{"formula": "monoclinic ordered Ba0.25Ca0.75RuO3", "sg": "Pm", "xc": "SevenNet-0 (machine-learned potential)", "volume [Å³/atom]": 12}
{"formula": "Al2B4As3PSb2", "sg": "Cm", "xc": "HSE", "volume [Å³/atom]": 18}
{"formula": "triclinic ordered Zr4Zn1.5Cd0.5O", "sg": "P1", "xc": "HSE", "volume [Å³/atom]": 18}
{"formula": "tetragonal lanthanum nickel bismuth antimonide LaNi2BiSb", "sg": "P4/nmm", "xc": "MACE-MPA-0 (machine-learned potential)", "volume [Å³/atom]": 22}
{"formula": "rhombohedral intermetallic Mg3VRh4", "sg": "R-3m", "xc": "PET-OMat-S (machine-learned potential)", "volume [Å³/atom]": 15}
{"formula": "monoclinic ordered Ta1.5Nb0.5Se1.5S1.5", "sg": "Pm", "xc": "r²SCAN", "volume [Å³/atom]": 19}
{"formula": "trigonal Sn2AgAu3In2Bi2", "sg": "P3m1", "xc": "PET-MAD-S 1.6 (machine-learned potential)", "volume [Å³/atom]": 28}
{"formula": "RbKCl2F12", "sg": "R-3", "xc": "r²SCAN", "volume [Å³/atom]": 14}
{"formula": "HfPo", "sg": "P63/mmc", "xc": "PET-MAD-S 1.6 (machine-learned potential)", "volume [Å³/atom]": 25, "experiment": "volume 23.95 Å³/atom (diffraction)"}
{"formula": "tetragonal ordered Hf0.5Ti0.5NiSi", "sg": "P-4m2", "xc": "GGA-PBEsol", "volume [Å³/atom]": 15}
{"formula": "tetragonal copper molybdenum selenide Cu2MoSe4", "sg": "P-42m", "xc": "r2SCAN+rVV10", "volume [Å³/atom]": 24}
{"formula": "ZnPbS2", "sg": "P4/mmm", "xc": "r²SCAN", "volume [Å³/atom]": 22}
{"formula": "RhPd2In6", "sg": "P-3m1", "xc": "PET-MAD-S 1.6 (machine-learned potential)", "volume [Å³/atom]": 22}
{"formula": "ErMn2Si2", "sg": "I4/mmm", "xc": "PET-OMat-S (machine-learned potential)", "volume [Å³/atom]": 15}
{"formula": "Ti", "sg": "P6/mmm", "xc": "r²SCAN", "volume [Å³/atom]": 17, "experiment": "Ti (P63/mmc): volume 17.66 Å³/atom (diffraction)"}
{"formula": "Cd3Zn3Te4Se2", "sg": "Cm", "xc": "Stillinger-Weber (force field)", "volume [Å³/atom]": 29}
{"formula": "tetragonal chromium titanium zirconium nitride CrTiZrN3", "sg": "I4mm", "xc": "r²SCAN", "volume [Å³/atom]": 10}
{"formula": "orthorhombic TiPSe", "sg": "Immm", "xc": "PET-OMAD-S (machine-learned potential)", "volume [Å³/atom]": 16}
{"formula": "monoclinic intermetallic MgYPd4Sn2", "sg": "C2/m", "xc": "GGA-PBEsol", "volume [Å³/atom]": 18}
{"formula": "cubic intermetallic VRh3", "sg": "Pm-3m", "xc": "r²SCAN", "volume [Å³/atom]": 13, "experiment": "volume 13.66 Å³/atom (diffraction)"}
{"formula": "tetragonal BaCa2PSb", "sg": "P4mm", "xc": "AM05", "volume [Å³/atom]": 37}
{"formula": "monoclinic silver gold gallium antimonide Ag4Au4Ga2Sb", "sg": "C2/m", "xc": "DFT-LDA", "volume [Å³/atom]": 17}
{"formula": "tetragonal intermetallic Nb8Co", "sg": "I4/mmm", "xc": "PET-OMat-S (machine-learned potential)", "volume [Å³/atom]": 17}
{"formula": "monoclinic ordered Ba0.5Sr0.5AuAs0.25P0.75", "sg": "C2", "xc": "PET-MAD-S 1.6 (machine-learned potential)", "volume [Å³/atom]": 25}